Computed values

[GFN1-xTB (tight binding)] rock-salt TiC [Fm-3m], +3% biaxial strain in the (111) plane, other dimensions held: lowest ω_opt(Γ) (< 0 if imaginary) = 312.6 cm-1
[DFT-r2SCAN] MoRh3 [Pm-3m, No. 221]: elastic constant C44 = 189.7 GPa, VRH Poisson's ratio = 0.269, longitudinal sound velocity vl (polycrystalline) = 6.510 km/s, S-wave velocity of the polycrystalline material = 3.658 km/s, Debye temperature from elastic constants = 502.3 K
[LAK] CaCdSn2 [Amm2, No. 38] (remark: doubtful: it includes the strain energy of another functional's geometry): ΔHf = -0.13 eV/atom
[PET-MAD-S 1.6 (machine-learned potential)] NbNiSi4 [F222]: volume = 13.4 Å3/atom
[DFT-PBEsol] MgB2H8 [P42nm, No. 102]: directionally averaged hole effective mass (harmonic mean) = 2.079 m_0
[SevenNet-0 (machine-learned potential)] Cu2InAlO4 [C2/m, No. 12], -1% equibiaxial strain in (001): strain energy per atom = 2.006 meV/atom, average in-plane normal stress (+ tensile, − compressive) = -2.614 GPa
[DFT-PBEsol] C40 VSi2: D(E) averaged from about 0.2 eV below to about 0.2 eV above EF = 0.581 states/eV per atom, total-energy difference E − E_P6422 = 0.00 meV/atom
[DFT-PBEsol] B2 TiCu [Pm-3m, No. 221]: Hill Young's modulus EH = 57.92 GPa, VRH Poisson's ratio = 0.439; vs lab value: TiCu (amorphous): Young's modulus = 96.7 GPa (293 K), Poisson's ratio = 0.36 (293 K)
[EAM (force field)] Co3Pt2Ni3 [Pm, No. 6], +4.5% [010] uniaxial strain, lateral dimensions fixed: strain energy per atom = 18.52 meV/atom, σ (uniaxial, tension positive) = 10.42 GPa
[DFT-PBEsol] Fe3CoPtNi [P4mm, No. 99]: volume = 11.8 Å3/atom
[LAK] GaAlN2 [P3m1, No. 156], [1-100] axis strained uniaxially by -0.5%: strain energy per atom = 0.370 meV/atom, σ (uniaxial, tension positive) = -1.731 GPa
[PBE+D3(BJ)] AuTe2I [Pmma, No. 51], +1.5% equibiaxial strain in (010): volume = 31.5 Å3/atom; vs lab value: unstrained AuTe2I (Pmma): volume = 30.24 Å³/atom (diffraction)
[DFT (LDA)] InAlO3 [R3m, No. 160]: volume = 10.7 Å3/atom
[Stillinger-Weber (force field)] Zn4Hg2SeSTe4 [C2, No. 5] (remark: without LO-TO splitting): maximum zone-center phonon frequency (no LO-TO splitting) = 396 cm-1
[rSCAN] Nb2AsP [Imm2, No. 44] (remark: doubtful): D(E) averaged from about 0.2 eV below to about 0.2 eV above EF = 0.155 states/eV per atom, mean Fermi speed = 3.311 10⁵ m/s
[r2SCAN+D3(BJ)] Mo2Se3Te [Imm2, No. 44], -1.5% equibiaxial strain in (010) (remark: doubtful): average electron effective mass = 0.52 m_0
[PBE+D3(BJ)] PbZnI4 [P3m1, No. 156]: ΔHf = -0.83 eV/atom
[SCAN] Mn6Pt5Cu [Pmmm, No. 47]: total magnetic moment per atom = 2.24 μB/atom
[DFT-HSE06] MoTe2, ultrathin sheet, +1.5% in-plane biaxial strain: calculated energy band gap = 1.44 eV
[DFT-PBE] Ge: VRH Poisson's ratio = 0.210, HV (empirical estimate) = 6.411 GPa, longitudinal sound velocity vl (polycrystalline) = 4.800 km/s, S-wave velocity of the polycrystalline material = 2.908 km/s, Debye temperature from elastic constants = 331.6 K; vs lab value: Poisson's ratio = 0.27 (298 K), microindentation hardness = 7.8 GPa, longitudinal speed of sound = 5.295 km/s (cubic, 0 K), transverse speed of sound = 3.1 km/s (293 K), Debye temperature = 366 K (cubic, 300 K)
[MACE-MPA-0 (machine-learned potential)] HfZr2Se6 [Immm, No. 71]: volume = 23.2 Å3/atom
[SevenNet-l3i5 (machine-learned potential)] BiRuSc2O6 [R3]: Hill-averaged shear modulus GH = 43.87 GPa, Hill Young's modulus EH = 119.4 GPa, elastic constant C11 = 220.0 GPa, elastic constant C12 = 137.3 GPa, elastic constant C13 = 110.0 GPa, elastic constant C33 = 159.6 GPa
[DFT-r2SCAN] GaAlP2 [P3m1, No. 156], at 4 GPa: cell length a = 3.798 angstrom, lattice parameter c = 12.52 angstrom, density = 3.370 g/cm3, average nearest-neighbor distance = 2.330 angstrom, shortest center-to-vertex distance in the Al coordination polyhedron = 2.330 angstrom, d_max from Al to its first coordination shell = 2.343 angstrom
[WC] Heusler Co2FeIn [Fm-3m, No. 225]: total magnetic moment per atom = 1.27 μB/atom
[DFT (LDA)] CuAu-ordered GaInSb2 [P-4m2], at 1.5 GPa: volume = 29.9 Å3/atom
[PET-OMAD-S (machine-learned potential)] GeF2 [Pnma, No. 62] (remark: without LO-TO splitting): maximum zone-center phonon frequency (no LO-TO splitting) = 499 cm-1
[revPBE] AgTlSe2 [P3m1, No. 156]: calculated energy band gap = 0.00 eV; vs lab value: AgTlSe2 (phase not stated): band gap = 0.7 eV
[WC] Ba2Fe4S3Se3 [Amm2, No. 38] (remark: doubtful): ΔHf = -0.95 eV/atom
[DFT-PBEsol] Co2HfGa2 [I4/mmm, No. 139], lattice parameters set to Co2HfSi2 values: average nearest-neighbor distance = 2.350 angstrom, ⟨d⟩ from the Ga site to its 5 NNs = 2.235 angstrom
[DFT-r2SCAN] BaSr2Cl6 [P-6], -4.5% biaxial strain in the (0001) plane: cell length a = 7.532 angstrom, lattice parameter c = 4.666 angstrom, density = 3.805 g/cm3, average nearest-neighbor distance = 2.944 angstrom, shortest center-to-vertex distance in the Cl coordination polyhedron = 2.819 angstrom, d_max from Cl to its first coordination shell = 3.654 angstrom
[GFN1-xTB (tight binding)] W2TiMoSe8 [Pmm2, No. 25], +2% equibiaxial strain in (010): volume = 19.6 Å3/atom
[DFT (LDA)] Ba2TiO4 [I4/mmm, No. 139]: calculated direct band gap = 1.904 eV